First-principles data

Formula & Space group & System & Method & Result & observed \\
\hline
monoclinic ZnNa$_2$SiS$_4$ & Pc & - & hybrid DFT (HSE06) & calculated minimum direct band gap 4.47 eV & - \\
triclinic magnesium pyroborate & - & - & hybrid DFT (HSE06) & calculated minimum direct band gap 7.34 eV & - \\
CsFeMo2O8 & P-3m1 & - & r²SCAN+U & calculated minimum direct band gap 2.93 eV & - \\
rhombohedral europium hafnium oxide EuHfO$_3$ & R$\bar{3}$c & - & DFT (PBE) & calculated minimum direct band gap 0.29 eV & - \\
tetragonal MgCu$_2$GeSe$_4$ & I$\bar{4}$ & - & hybrid DFT (HSE06) & calculated minimum direct band gap 1.30 eV & - \\
monoclinic arsenic trioxide & C2 & - & hybrid DFT (HSE06) & calculated minimum direct band gap 5.21 eV & As2O3 (monoclinic, P21/c): band gap 4.0 eV \\
rhombohedral sodium calcium ruthenium oxide NaCa$_3$RuO$_6$ & R$\bar{3}$c & - & DFT (r2SCAN) & calculated minimum direct band gap 1.54 eV & - \\
CoBr2 & P-3m1 & - & hybrid DFT (HSE06) & calculated minimum direct band gap 3.50 eV & CoBr2 (P-3m1): band gap 3.0 eV (film, 1 layer, scanning tunnelling spectroscopy) \\
cubic potassium thioantimonate & I$\bar{4}$3m & - & hybrid DFT (HSE06) & calculated minimum direct band gap 3.44 eV & - \\
cubic PdBa$_2$TeO$_6$ & Fm$\bar{3}$m & - & hybrid DFT (HSE06) & calculated minimum direct band gap 1.66 eV & - \\
hexagonal BaAl2O4 & P63 & - & hybrid DFT (HSE06) & calculated minimum direct band gap 5.88 eV; density 4.08 g/cm³; energy relative to competing phases -25 meV atom⁻¹ & optical gap 6.5 eV (roughly, at 10 K, by ultraviolet excitation spectroscopy, on a powder) \\
Ac3GaO6 & P21/c & - & hybrid DFT (HSE06) & calculated minimum direct band gap 5.23 eV; density 8.96 g/cm³ & - \\
monoclinic lithium iron oxide Li$_2$FeO$_3$ & C2 & - & DFT (r2SCAN) & calculated minimum direct band gap 0.53 eV & - \\
KZn2(BO3)Br2 & R32 & - & hybrid DFT (HSE06) & calculated minimum direct band gap 5.41 eV & optical gap 5.93 eV (UV absorption) \\
orthorhombic cesium lutetium mercury telluride CsLuHgTe$_3$ & Cmcm & - & hybrid DFT (HSE06) & calculated minimum direct band gap 1.67 eV & - \\
orthorhombic magnesium pyrosulfate & Imm2 & - & hybrid DFT (HSE06) & calculated minimum direct band gap 7.51 eV; density 2.04 g/cm³ & - \\
AlOF & Pmmn & - & HSE06+D3 & calculated minimum direct band gap 7.81 eV; density 3.52 g/cm³; energy relative to competing phases 81 meV atom⁻¹ & - \\
NaB3O5 & Cc & no spin & DFT (PBE) & calculated minimum direct band gap 5.52 eV & - \\
rhombohedral cesium tin iodide & R$\bar{3}$c & - & hybrid DFT (HSE06) & calculated minimum direct band gap 0.82 eV & - \\
orthorhombic potassium chromium phosphide K$_2$CrP$_2$ & Ibam & - & hybrid DFT (HSE06) & calculated minimum direct band gap 0.72 eV & - \\
HP-bismuth oxide & - & - & hybrid DFT (HSE06) & calculated minimum direct band gap 2.60 eV & Bi2O3 (β, tetragonal, P-421c): band gap 2.58 eV \\
tetragonal Cd$_4$MgTeSe$_4$ & I$\bar{4}$ & - & hybrid DFT (HSE06) & calculated minimum direct band gap 1.84 eV & - \\
CaThF6 & Fm-3m & - & PBE0 & calculated minimum direct band gap 9.90 eV; density 3.53 g/cm³; energy relative to competing phases 49 meV atom⁻¹ & - \\
rhombohedral thallium hexafluorophosphate & R$\bar{3}$ & - & DFT (r2SCAN) & calculated minimum direct band gap 6.69 eV & - \\